DFT results

- FeO (space group Fm-3m), +3% uniaxial strain along [111]: r²SCAN near-Fermi-level density of states (DOS, window half-width ≈ 0.2 eV) 0.602 states/eV per atom, avg. Fermi velocity vF 3.133 10⁵ m/s, spin polarization near the Fermi level -99.97 %, largest local spin magnetic moment μ_spin 3.676 μ_B; vs measured: FeO (Fm-3m): ordered moment 4.03 μB (for Fe, for the composition Fe₀.₉₉O, at 8 K, by neutron diffraction, on a powder)
- orthorhombic HfZr3O8 (space group Cmmm, no. 65): r²SCAN density 6.291 g/cc, average nearest-neighbour interatomic distance 2.091 Å, unit cell dimension a 6.864 Å, unit-cell parameter b 6.872 Å, unit-cell parameter c 6.493 Å, average nearest-neighbor distance at the 6-coordinate Zr site 2.107 Å
- hexagonal Ca5ZnO6 (space group P-6m2, no. 187), (0001)-plane biaxial strain: +1.5%: GGA-PBE average electron effective mass 0.49 mₑ
- orthorhombic LuCrSn4 (space group Cmmm, no. 65): GGA-PBE net magnetization 0.5 μ_B/atom
- Ga4Te3Se (space group P3m1), +1.5% biaxial strain in the (0001) plane: PET-OMAD-S+D3(BJ) (machine-learned potential) mean atomic volume 27 Å3/atom
- hexagonal La3AgGeS7 (space group P63, no. 173): r²SCAN unit cell dimension a 10.49 Å, unit-cell parameter c 5.875 Å, density 4.874 g/cc, average nearest-neighbour interatomic distance 2.469 Å, d_min(Ag–first shell) 2.448 Å, longest center-to-vertex distance in the Ag coordination polyhedron 2.448 Å; vs measured: a = 10.423 Å (hexagonal), density 4.966 g/cm³ (hexagonal, calculated from X-ray cell)
- V2TaMoC4 (space group C2/m): PET-OMat-S (machine-learned potential) mean atomic volume 10 Å3/atom
- trigonal WMoS3Se (space group P3m1, no. 156): DFT-LDA mean atomic volume 18 Å3/atom
- monoclinic SnMoTe4 (space group P21/m, no. 11): DFT-LDA (remark: doubtful: it includes the strain energy of another functional's geometry) formation enthalpy -0.1 eV per atom
- m-HfO2: r²SCAN (remark: doubtful: it includes the strain energy of another functional's geometry) formation enthalpy -3.8 eV per atom; vs measured: formation enthalpy -1144.7 kJ/mol (monoclinic, 298 K)
- monoclinic Mg5ZnO6 (space group C2/m, no. 12), +2.4% equibiaxial strain in (001), other strain components zero: GGA-PBEsol average nearest-neighbour interatomic distance 2.110 Å, d_min(Mg–first shell) 2.107 Å, longest center-to-vertex distance in the Mg coordination polyhedron 2.160 Å
- tetragonal NaBaZrBiO6 (space group P4/nmm, no. 129), [110] axis strained uniaxially by -0.5%: MACE-MPA-0 (machine-learned potential) E_strain 0.296 meV atom⁻¹, uniaxial stress (+ tensile, − compressive) -1.262 GPa
- AgCd2CCl (space group P4/mmm): MACE-MPA-0 (machine-learned potential) mean atomic volume 19 Å3/atom
- Zr2SnMoS8 (space group P2/m): DFT-LDA near-Fermi-level density of states (DOS, window half-width ≈ 0.4 eV) 0.292 states/eV per atom
- InAlP2 (space group P3m1): revPBE+D3 calculated lowest direct bandgap 1.476 eV; vs measured: In0.5Al0.5P (zincblende random alloy, F-43m): smallest direct gap 2.6 eV (film, low-temperature optical absorption)
- trigonal EuGeN2 (space group P3m1, no. 156), [1-100] axis strained uniaxially by -1.2%: MACE-MPA-0 (machine-learned potential) (remark: doubtful: it relaxed to a cell whose proportions differ from the given one's by over 8%) mean atomic volume 16 Å3/atom
- trigonal Ti2Mo3Ni (space group P3m1, no. 156), external pressure of 2.5 GPa: GGA-PBEsol mean atomic volume 15 Å3/atom
- Mo4Se7S, sheet: GGA-PBEsol mh* (harmonic average over directions) 0.636 mₑ
- Fe5CoB6 (space group Amm2): WC near-Fermi-level density of states (DOS, window half-width ≈ 0.4 eV) 0.728 states/eV per atom, spin polarization near the Fermi level -42.23 %, largest local spin magnetic moment μ_spin 1.510 μ_B
- NbWMoS6, sheet: r²SCAN near-Fermi-level density of states (DOS, window half-width ≈ 0.2 eV) 0.319 states/eV per atom
- monoclinic YScGaN3 (space group Cm, no. 8), (001)-plane biaxial strain: -1%: PET-OMAD-S (machine-learned potential) mean atomic volume 12 Å3/atom
- Cd3S2Se (space group P2/m): GGA-PBEsol d_min(Cd–first shell) 2.689 Å, longest center-to-vertex distance in the Cd coordination polyhedron 2.801 Å
- InGaNAs (space group Pmm2): PET-OMat-S (machine-learned potential) (remark: without LO-TO splitting) highest phonon wavenumber at q = 0 (without LO–TO splitting) 424 cm-1
- Ba2SiMnS6 (space group P-3m1): MACE-MPA-0 (machine-learned potential) (remark: without LO-TO splitting) highest phonon wavenumber at q = 0 (without LO–TO splitting) 358 cm-1